Crystal & Space group & Case & Method & Remark & Magnetic moment per atom [μB per atom] & experimental value \\
\hline
BaCoAsO6 & P312 & - & HISS & - & 0.2 & - \\
zirconium chromium nitride Zr$_2$CrN & R$\bar{3}$m & - & WC & - & 0.8 & - \\
manganese osmium silicide Mn$_2$OsSi & Pmmm & on the lattice of Mn2FeSi & optB86b-vdW & - & 0.5 & - \\
niobium vanadium molybdenum selenide NbVMo$_2$Se$_8$ & Pmm2 & - & DFT (r2SCAN) & - & 0.1 & - \\
cobalt platinum nitride Co$_3$PtN & Pm$\bar{3}$m & -1% biaxial strain in the (001) plane & r2SCAN+rVV10 & - & 1.1 & - \\
ilmenite TiNiO$_3$ & - & - & DFT-PBEsol & not the ground state & 0.4 & saturation moment per atom 0.446 μB (in a saturating field, 1.5 K, pulsed-field magnetisation) \\
intermetallic Fe$_2$RhAu & C2/m & - & MS-B86bl & - & 1.8 & - \\
Cu2 Ge1 O4 & Fddd & - & hybrid DFT (HSE06) & - & 0.0 & - \\
intermetallic ZrTiMn$_4$ & F$\bar{4}$3m & - & PBEsol+SOC & - & 0.4 & - \\
iron nickel phosphide FeNiP & P$\bar{6}$2m & +1.8% shear strain between [11-20] and [0001] & hybrid DFT (HSE06) & - & 1.0 & - \\
Cr2 La2 O3 S2 & I4/mmm & - & DFT (r2SCAN) & not the ground state & 0.9 & - \\
calcium ruthenium oxide CaRuO$_4$ & I4$_1$/a & -1% biaxial strain in the (001) plane & r2SCAN+rVV10 & - & 0.0 & - \\
rhombohedral LaFeO$_3$ & - & at 7.5 GPa & PBEsol+SOC & - & 0.6 & LaFeO3 (orthorhombic perovskite, Pnma) at ambient pressure: saturation moment per atom 0.0088 μB (single crystal, in a saturating field, weak ferromagnetic moment of canted antiferromagnet, bulk) \\
intermetallic Au$_4$Cr & I4/m & - & OFR2 & not the ground state & 0.8 & - \\
intermetallic CrCu$_2$Pd & P4/mmm & on the lattice of CrPt2Pd & DFT (r2SCAN) & - & 1.1 & - \\
chromium cadmium gallium fluoride CrCdGaF$_6$ & P312 & - & TASK & - & 0.3 & - \\
cobalt silicide Co$_3$Si & Pm$\bar{3}$m & - & DFT (LDA) & - & 0.2 & - \\
intermetallic Sc$_5$Co$_4$Ni & P4/mmm & +0.8% uniaxial strain along [100] & DFT (LDA) & - & 0.0 & - \\
magnesium manganese mercury sulfide Mg$_3$Mn$_2$HgS$_6$ & P3m1 & - & r2SCAN+rVV10 & not the ground state & 0.8 & - \\
Pt3Ni2 & C2/m & - & HISS & - & 0.8 & - \\
cadmium mercury manganese sulfide CdHg$_2$MnS$_4$ & Cm & - & r2SCAN+rVV10 & not the ground state & 0.6 & - \\
FeIr7 & Fm-3m & - & optB86b-vdW & not the ground state & 0.4 & - \\
calcium iron copper oxide Ca$_3$FeCu$_2$O$_6$ & C2/m & - & DFT (LDA) & - & 0.3 & - \\
intermetallic Fe$_7$Co & Im$\bar{3}$m & - & DFT (r2SCAN) & - & 2.5 & - \\